InTe in Fm-3m by TM → atomic volume 29.1 Å³ per atom [measured: volume = 29.22 Å³/atom (diffraction)]
ordered Sn$_{0.125}$Si$_{0.875}$ in P3m1, (0001)-plane biaxial strain: +2.4% by MS-B86bl → atomic volume 22.9 Å³ per atom